Formula	Space group	System	observed	Functional	Remark	Result
trigonal tellurium	-	(0001)-oriented surface, 4.0-Å-thick slab	Te (P3121): work function = 4.7 eV (contact potential)	LAK	-	vacuum work function 4.08 eV
Ga3Al3As5P	Cm, monoclinic	-	-	GGA-PBEsol	-	harmonic mean of the directional hole effective masses 0.172 m_0; excess enthalpy over a mechanical mixture of P1 GaAlAs2 and P1 GaAlP2 5.998 meV per atom
A-type yttrium oxide	P-3m1, trigonal	(0001)-oriented surface, 5.9-Å-thick slab	bulk Y2O3 (Ia-3): band gap = 5.5 eV	HSE06@PBE	-	calculated bandgap energy 5.51 eV
boron nitride (BN)	P-6m2, hexagonal	2D sheet, 4-layer-thick film	BN (P-6m2): optical gap = 5.83 eV (film, 1 layer, UV-vis absorption)	WC	-	calculated bandgap energy 4.27 eV
iron(III) niobate (FeNbO4)	Cmmm, orthorhombic	(100)-oriented surface, 13.0-Å-thick slab	-	revPBE	not the ground state	average DOS within approximately ±0.2 eV of the Fermi level 0.367 states/eV per atom; spin polarisation near the Fermi level -66.81 %; largest atomic spin magnetic moment 3.818 μB
InGaSe2	R3m, rhombohedral	2D sheet, 2-layer-thick film	-	PET-MAD-S 1.6+D3(BJ) (machine-learned potential)	-	cleavage energy Ecl 0.31 J m-2
CoFe	Imma, orthorhombic	-	CoFe (wairauite, Pm-3m): density = 8.2 g/cm³	GGA-PBEsol	-	cell parameter a 2.796 Å; lattice constant b 3.966 Å; c-axis length 7.968 Å; mass density 8.627 g cm⁻³; mean NN distance 2.422 Å; smallest interatomic separation 2.422 Å
anatase hafnium oxide	-	(100)-oriented surface, 7.9-Å-thick slab	-	GGA-PBEsol	-	VBM depth below vacuum 6.77 eV
orthorhombic palladium monosilicide	-	-	-	GGA-PBEsol	-	average DOS within approximately ±0.4 eV of the Fermi level 0.272 states/eV per atom
As2SSe2	Cm	sheet, 2 layers	-	PBE+D3(BJ)	-	cleavage energy Ecl 0.49 J m-2
tetraindium tritelluride (In4Te3)	R-3m, rhombohedral	-	-	optB86b-vdW	-	average DOS within approximately ±0.4 eV of the Fermi level 0.436 states/eV per atom
SnSiGe2O8	C2, monoclinic	-	-	MACE-MPA-0 (machine-learned potential)	-	θD^el 320.6 K
calcite-type cadmium carbonate	-	B_C center, 25% B-doped	-	PBE+D3	doubtful	total spin magnetic moment of the cell 0.440 μB; largest atomic spin magnetic moment 0.113 μB
WSiC2	P3m1	-	-	r2SCAN meta-GGA	-	cell parameter a 3.107 Å; c-axis length 11.09 Å
CsCl-type ruthenium monosilicide	-	-	-	DFT-LDA	doubtful	average DOS within approximately ±0.2 eV of the Fermi level 0.125 states/eV per atom
TaZnB4	Pmmm, orthorhombic	C_B center (site 2 of 2), 3.12% C-doped	-	r2SCAN meta-GGA	-	average DOS within approximately ±0.4 eV of the Fermi level 0.165 states/eV per atom
magnesium silicon nitride (MgSiN2)	P3m1, trigonal	(11-20)-oriented surface, 9.3-Å-thick slab	-	PBEsol+D3	-	VBM depth below vacuum 4.77 eV
HgZn4Se4Te	Imm2	(100) surface, 4.2 Å film	-	AM05	-	electron affinity (EA) 3.49 eV
In2Al2N3As	Pm, monoclinic	Ge_As center, 1 out of 4	-	GGA-PBEsol	-	cell parameter a 5.676 Å; lattice constant b 3.391 Å; c-axis length 6.360 Å; average of the 4 shortest interatomic distances from the doping site 2.495 Å; relative change in mean atomic volume -0.271 %
AgCuAs2S2	Pmn21	(100) surface, 5.7 Å film	-	RPBE	-	electron affinity (EA) 3.70 eV
α-alumina	R-3c, rhombohedral	vanadium on the Al site, 1 out of 16	-	r2SCAN meta-GGA	-	cell parameter a 4.779 Å; c-axis length 13.04 Å; average of the 6 shortest interatomic distances from the doping site 1.995 Å; relative change in mean atomic volume 1.352 %
GeHfO3	-	2D sheet	-	MS2	-	VBM depth below vacuum 6.02 eV
IrCu2Al3	Cmmm, orthorhombic	(100)-oriented surface, 4.2-Å-thick slab	-	GGA-PBE	-	vacuum work function 4.81 eV
GeSiO4	P21	-	-	PET-OMat-S (machine-learned potential)	-	volume 15.4 Å³ per atom